Computed values

## Mn3Te8V [R-3m]
vdW-DF-C09 results
magnetic moment: 0.9 μB per atom

## C10H14FeN4O12 [P-1], at 2 GPa
mBJ results
magnetic moment: 0.1 μB per atom

## PuZn2 [Fd-3m]
DFT-LDA results
magnetic moment: 1.8 μB per atom

## cubic perovskite SrFeO3 [Pm-3m], +1% biaxial strain in the (111) plane
DFT (r2SCAN) results
magnetic moment: 0.8 μB per atom
experimental value: unstrained SrFeO3 (Pm-3m): saturation moment per atom = 0.7 μB (in a saturating field, 4 K, pulsed-field magnetization along [111])